| Formula | Space group | System | Method | Calculated bandgap [eV] | experiment |
|---|---|---|---|---|---|
| Pt1 Rh1 Sc1 Sn1 | I-4m2, tetragonal | +4.5% biaxial strain in the (110) plane, other dimensions held | PBEsol | 0.00 | - |
| Au1 C4 Cs2 Cu1 | P4/mmm, tetragonal | - | HSE06 | 2.76 | - |
| Na1 O6 Sn2 Y1 | P4/mmm, tetragonal | on the lattice of NaLaSn2O6 | r2SCAN+rVV10 | 2.16 | - |
| Ge1 Mn2 Sn1 | I4mm, tetragonal | - | HISS | 0.00 | - |
| N5 Nb4 Ti1 | C2/m, monoclinic | - | rSCAN | 0.00 | - |
| Nb2C | P-3m1 | +0.75% biaxial strain in the (10-10) plane | HSE06 | 0.00 | unstrained NbC0.5 (alloy, orthorhombic): band gap = 0 eV (a metal, no gap) |
| Ga1 Hg1 V1 Zn1 | Pmmm, orthorhombic | - | PBEsol | 0.00 | - |
| F6 Fr2 Pd1 | Fm-3m, cubic | - | DD-PBE0 | 7.49 | - |
| Mn2 Ni1 Pd1 Rh4 | Cmmm, orthorhombic | on the lattice of Ti2Rh4NiPd | r²SCAN | 0.00 | - |
| GeSb6S10 | R-3m | at 0.5 GPa | HSE06 | 0.73 | - |
| Cu$_{3}$VO$_{4}$ (copper(I) vanadate) | I-42m, tetragonal | - | r2SCANh | 1.32 | optical gap = 1.17 eV (roughly, at an unstated temperature, by diffuse reflectance, on a powder) |
| Ag3 Au1 Ca1 In2 Mg1 | R3m, rhombohedral | R3m order with 50% unlike pairs | PBEsol | 0.00 | - |
| ZnPbGe4N2 | P-6m2 | - | rVV10 | 0.00 | - |
| Sn4Ge2Se3Te3 | P2/m | -1% biaxial strain in the (001) plane | HSE06 | 0.00 | - |
| Al1 Ga4 In1 O12 Sc2 | C2, monoclinic | -1% uniaxial strain along [100] | DD-r2SCANH | 5.55 | - |
| Al1 As6 Ga4 In1 | Pmm2, orthorhombic | - | HSE06 | 1.34 | - |